Computed values

At the PET-OMat-S+D3(BJ) (machine-learned potential) level, Al4SiC4 [P6_3mc] (under uniaxial strain of +2% in the [1-100] direction) shows a volume of 11 Å³ per atom. Experiment gives unstrained Al4SiC4 (P63mc) a volume of 11.20 Å³/atom (298 K, diffraction).
At the r2SCAN+D3(BJ)+SOC level, BaCa4Cd [P4/mmm] shows a volume of 40 Å³ per atom.